We ran r²SCAN+U on Ba1 O3 V1 (space group P1, #1) (remark: without LO-TO splitting) and found that its maximum zone-center phonon frequency (no LO-TO splitting) is 712 1/cm.

When AgBi2O3F (space group P21/m) is calculated with r²SCAN+rVV10 (remark: without LO-TO splitting), the maximum zone-center phonon frequency (no LO-TO splitting) is 564 1/cm.

We ran r²SCAN on B5 Cd1 Eu1 O10 (space group P2_1/c, #14) (remark: without LO-TO splitting) and found that its maximum zone-center phonon frequency (no LO-TO splitting) is 1437 1/cm.

We ran r²SCAN on tungstia (space group R-3c, #167) (remark: has imaginary modes; without LO-TO splitting) and found that its maximum zone-center phonon frequency (no LO-TO splitting) is 1063 1/cm.

We ran r²SCAN+U on K2MnCl6 (space group Fm-3m) (remark: without LO-TO splitting) and found that its maximum zone-center phonon frequency (no LO-TO splitting) is 352 1/cm.

When Ag1 K1 Se1 (space group P4/nmm, #129) is calculated with r²SCAN+rVV10 (remark: without LO-TO splitting), the maximum zone-center phonon frequency (no LO-TO splitting) is 154 1/cm.

We ran r²SCAN+rVV10 on Br6 In2 Pa1 (space group P2_1/c, #14) (remark: without LO-TO splitting) and found that its maximum zone-center phonon frequency (no LO-TO splitting) is 191 1/cm.

When I1 O4 P1 Sr2 (space group P2_1/c, #14) is calculated with r²SCAN (remark: without LO-TO splitting), the maximum zone-center phonon frequency (no LO-TO splitting) is 1117 1/cm.

We ran r²SCAN on cesium hexafluoroaurate(V) (space group R-3, #148) (remark: without LO-TO splitting) and found that its maximum zone-center phonon frequency (no LO-TO splitting) is 623 1/cm. Experiment gives CsAuF6 (R-3) a highest zone-centre phonon of 640 cm⁻¹ (powder, infrared absorption).

We ran r²SCAN on sodium tetrafluoroaurate(III) (space group I4/mcm, #140) (remark: without LO-TO splitting) and found that its maximum zone-center phonon frequency (no LO-TO splitting) is 580 1/cm.

When Ba2ZrVO6 (space group I4/mmm) is calculated with r²SCAN+U (remark: without LO-TO splitting), the maximum zone-center phonon frequency (no LO-TO splitting) is 775 1/cm.

We ran r²SCAN on B1 Rh3 Zr1 (space group Pm-3m, #221) (remark: without LO-TO splitting) and found that its maximum zone-center phonon frequency (no LO-TO splitting) is 553 1/cm.

We ran r²SCAN+rVV10 on Ag1 Rb1 Te1 (space group P6_3/mmc, #194) (remark: without LO-TO splitting) and found that its maximum zone-center phonon frequency (no LO-TO splitting) is 137 1/cm.

We ran r²SCAN on B2 Se4 Sr1 (space group Cc, #9) (remark: without LO-TO splitting) and found that its maximum zone-center phonon frequency (no LO-TO splitting) is 801 1/cm.

We ran r²SCAN+rVV10 on C5H9N2NaO6 (space group P-1, #2) (remark: without LO-TO splitting) and found that its maximum zone-center phonon frequency (no LO-TO splitting) is 3629 1/cm.

When Au1 Cu2 F8 (space group P-1, #2) is calculated with r²SCAN+rVV10 (remark: without LO-TO splitting), the maximum zone-center phonon frequency (no LO-TO splitting) is 551 1/cm.

When Y3AlO6 (space group R-3) is calculated with r²SCAN (remark: without LO-TO splitting), the maximum zone-center phonon frequency (no LO-TO splitting) is 637 1/cm.

When Bi1 C1 Ca1 F1 O4 (space group Pcca, #54) is calculated with r²SCAN (remark: has imaginary modes; without LO-TO splitting), the maximum zone-center phonon frequency (no LO-TO splitting) is 1508 1/cm.

We ran r²SCAN on Mg3MoN3 (space group Cmcm) (remark: without LO-TO splitting) and found that its maximum zone-center phonon frequency (no LO-TO splitting) is 828 1/cm.

When Au2 Ba1 O16 S4 (space group C2/m, #12) is calculated with r²SCAN (remark: without LO-TO splitting), the maximum zone-center phonon frequency (no LO-TO splitting) is 1309 1/cm.

We ran r²SCAN on C5 Hf8 N3 (space group R-3m, #166) (remark: without LO-TO splitting) and found that its maximum zone-center phonon frequency (no LO-TO splitting) is 692 1/cm.

We ran r²SCAN+rVV10 on Ba2 S8 Sn3 (space group C2/m, #12) (remark: without LO-TO splitting) and found that its maximum zone-center phonon frequency (no LO-TO splitting) is 338 1/cm.

When Be1 In1 La3 S7 (space group P6_3, #173) is calculated with r²SCAN (remark: without LO-TO splitting), the maximum zone-center phonon frequency (no LO-TO splitting) is 478 1/cm.

When ordered CdTe0.2S0.8 (space group I-4m2, #119) is calculated with r²SCAN+rVV10 (remark: without LO-TO splitting), the maximum zone-center phonon frequency (no LO-TO splitting) is 280 1/cm.

We ran r²SCAN+U on Mg1 Ni2 O3 (space group Immm, #71) (remark: without LO-TO splitting) and found that its maximum zone-center phonon frequency (no LO-TO splitting) is 509 1/cm.

We ran r²SCAN on trippkeite copper(II) metaarsenite (remark: without LO-TO splitting) and found that its maximum zone-center phonon frequency (no LO-TO splitting) is 784 1/cm. Experiment gives it a highest zone-centre phonon of 810 cm⁻¹ (micro-Raman).

When Ba3 Ge1 O5 (space group R3m, #160) is calculated with r²SCAN (remark: has imaginary modes; without LO-TO splitting), the maximum zone-center phonon frequency (no LO-TO splitting) is 747 1/cm.

We ran r²SCAN+rVV10 on half-Heusler LiMgBi (remark: without LO-TO splitting) and found that its maximum zone-center phonon frequency (no LO-TO splitting) is 267 1/cm.

We ran r²SCAN on delafossite-type copper tantalum nitride (remark: without LO-TO splitting) and found that its maximum zone-center phonon frequency (no LO-TO splitting) is 795 1/cm.

We ran r²SCAN on Zn2Ge3O8 (space group P4332) (remark: without LO-TO splitting) and found that its maximum zone-center phonon frequency (no LO-TO splitting) is 774 1/cm.

We ran r²SCAN+rVV10 on MgSnSb2 (space group I-42d) (remark: without LO-TO splitting) and found that its maximum zone-center phonon frequency (no LO-TO splitting) is 259 1/cm.

When KClO3 (space group Pnma) is calculated with r²SCAN (remark: without LO-TO splitting), the maximum zone-center phonon frequency (no LO-TO splitting) is 1006 1/cm. As measured, KClO3 (P21/m) has a highest zone-centre phonon of 982 cm⁻¹ (Raman).